Task: estimate the PBEsol+U result for Mg$_{2}$VO$_{4}$ (I4$_{1}$/amd, no. 141).
Answer: static dielectric constant ε$_{0}$ 13.5

Q: What does r²SCAN+SOC give for MgSiAsP (I2$_{1}$2$_{1}$2$_{1}$, no. 24)?
A: The S$_{a}$ (undoped, 900 K) is -396 μV K⁻¹, the thermoelectric power of the undoped crystal parallel to the b axis at 900 K is -404 μV K⁻¹ and the intrinsic Seebeck coefficient along the c axis at 900 K is -426 μV K⁻¹.

Task: estimate the HSE06+SOC result for electrons in Ga7AlAs8 (F-43m).
Answer: maximum S²σ/τ at 300 K 6.3 ×10¹⁰ W/(m K² s), maximum S²σ/τ at 600 K 32 ×10¹⁰ W/(m K² s) and maximum S²σ/τ at 900 K 76 ×10¹⁰ W/(m K² s)

Q: What does HSE06+SOC give for holes in the valence band of Cs$_{3}$VO(CO$_{3}$)(O$_{2}$)$_{2}$ (Cm, no. 8) (remark: The holes are so heavy that they may hop rather than move in bands, which the calculation assumes)?
A: The Seebeck coefficient (1e+18 cm⁻³ doping, 300 K) is 778 μV K⁻¹, the Seebeck coefficient (1e+19 cm⁻³ doping, 300 K) is 579 μV K⁻¹, the Seebeck coefficient (1e+20 cm⁻³ doping, 300 K) is 380 μV K⁻¹ and the Seebeck coefficient (1e+21 cm⁻³ doping, 300 K) is 175 μV K⁻¹.

Q: What does r²SCAN+rVV10 and r²SCAN give for KNdGeS$_{4}$ (P2$_{1}$, no. 4)?
A: The maximum longitudinal piezoelectric stress coefficient is 0.49 C/m2, the maximum longitudinal piezoelectric coefficient d$_{33}$* is 8.5 pC/N, the max. shear d coefficient is 11.7 pC/N, the magnitude of the hydrostatic piezoelectric coefficient d$_{h}$ is 4.8 pC/N, the largest longitudinal piezoelectric voltage constant is 82.5 mV m/N and the largest squared thickness coupling factor is 3.8 %.

When LaNi2AsN (Cmcm) is measured, the resistivity is 350 μΩ cm (polycrystal, 295 K, DC resistivity).
Q: What does r2SCAN give for LaNi$_{2}$AsN (Cmcm, no. 63)?
A: The electrical resistivity along the a axis at 300 K is 36 μΩ-cm, the b-axis resistivity at 300 K is 46 μΩ-cm and the ρ$_{c}$(300 K) is 34 μΩ-cm.

Q: What does r²SCAN+rVV10 give for CrNbS$_{5}$ (P2$_{1}$/m, no. 11) (temp. 600 K) (remark: metallic, and in good metals electrons carry most of the heat; the lattice part leaves out scattering by electrons, so may be too high)?
A: The lattice thermal conductivity κ$_{L}$ is 3.7 W/(m K), the isotopically pure lattice thermal conductivity is 3.7 W/(m K), the lattice thermal conductivity κ$_{L}$ for 100 nm grains is 2.9 W/(m K), the thermal diffusivity α (lattice only) is 1.7 mm²/s, the isochoric heat capacity Cv is 2.13 MJ/(m³ K) and the specific-heat-weighted anharmonic phonon linewidth in percent of frequency is 1.8.

Task: estimate the r²SCAN+SOC result for conduction electrons in BaSrCu$_{2}$Se$_{2}$F$_{2}$ (P4mm, no. 99).
Answer: Seebeck coefficient (1e+18 cm⁻³ doping, 600 K) -494 μV K⁻¹, Seebeck coefficient (1e+19 cm⁻³ doping, 600 K) -304 μV K⁻¹, Seebeck coefficient (1e+20 cm⁻³ doping, 600 K) -151 μV K⁻¹ and Seebeck coefficient (1e+21 cm⁻³ doping, 600 K) -41 μV K⁻¹

Q: What does r²SCAN+rVV10 give for CsBa$_{2}$SnS$_{4}$Cl (I4/mcm, no. 140)?
A: The Cs-projected mean phonon frequency is 62 cm^-1, the Ba-projected mean phonon frequency is 85 cm^-1, the Sn-projected mean phonon frequency is 154 cm^-1, the S-projected mean phonon frequency is 202 cm^-1 and the Cl-projected mean phonon frequency is 130 cm^-1.

Q: What does r2SCAN give for AgInW$_{2}$O$_{8}$ (C2/c, no. 15)?
A: The rms displacement u$_{rms}$ of W along [100] at T = 298 K is 0.076 angstrom, the root-mean-square displacement of tungsten atoms along b at 298 K is 0.078 angstrom, the rms displacement of W along c at 298 K is 0.061 angstrom, the rms displacement u$_{rms}$ of O along [100] at T = 298 K is 0.091 angstrom, the root-mean-square displacement of oxygen atoms along b at 298 K is 0.098 angstrom and the rms displacement of O along c at 298 K is 0.087 angstrom.

Task: estimate the r2SCAN result for Ca$_{2}$Hf$_{3}$S$_{8}$ (C2/m, no. 12) (temp. 600 K).
Answer: lattice thermal conductivity along the a axis 1.5 W/(m K), lattice thermal conductivity κ$_{l}$ in the b direction 1.8 W/(m K) and κ$_{L}$ along c 2.1 W/(m K)

Task: estimate the r²SCAN+U result for Sr$_{3}$Mn$_{2}$FeO$_{9}$ (P$\bar{3}$m1, no. 164).
Answer: average phonon frequency 310 cm^-1, first-moment Debye temperature 595 K, widest phononic band gap 38 cm^-1, energy of zero-point lattice vibrations 57.6 meV atom⁻¹ and mass-specific isochoric heat capacity at 298 K 0.532 J/g·K

Task: estimate the r2SCAN result for BiPdSbO$_{6}$ (P$\bar{3}$1c, no. 163) (temp. 300 K).
Answer: frequency at which the normalised accumulated lattice thermal conductivity for 100 nm crystallites reaches 50% 78 cm^-1 and frequency at which the normalised accumulated lattice thermal conductivity for 100 nm crystallites reaches 90% 261 cm^-1

Task: estimate the r²SCAN+SOC result for conduction electrons in Y$_{2}$ZnSe$_{4}$ (Fd$\bar{3}$m, no. 227) (remark: The undoped crystal's own electrons and holes change the coefficient by 10 μV/K or more up to 10¹⁸ per cm³ at 600 K and up to 10¹⁹ at 900 K, and the second set's often at heavier doping and lower temperature too. Those values hang on the gap, and on giving electrons and holes the same relaxation time. r2SCAN usually makes a gap too narrow. HSE06 gives these bands a gap of 0.91 eV).
Answer: Seebeck coefficient (1e+18 cm⁻³ doping, 600 K) -373 μV K⁻¹, Seebeck coefficient (1e+19 cm⁻³ doping, 600 K) -201 μV K⁻¹ and Seebeck coefficient (1e+20 cm⁻³ doping, 600 K) -70 μV K⁻¹

Task: estimate the r²SCAN+SOC result for holes in RbSc(SO4)2 (P-3m1).
Answer: Seebeck coefficient (1e+18 cm⁻³ doping, 600 K) 838 μV K⁻¹, Seebeck coefficient (1e+19 cm⁻³ doping, 600 K) 639 μV K⁻¹, Seebeck coefficient (1e+20 cm⁻³ doping, 600 K) 441 μV K⁻¹ and Seebeck coefficient (1e+21 cm⁻³ doping, 600 K) 242 μV K⁻¹

Q: What does r2SCAN give for α-Ge$_{3}$N$_{4}$ (temp. 300 K)?
A: The median mean free path (MFP) of heat-conducting phonons is 350 nm, the κ-weighted median phonon speed is 4.0 km/s and the τ$_{median}$ of heat-conducting phonons is 74 ps.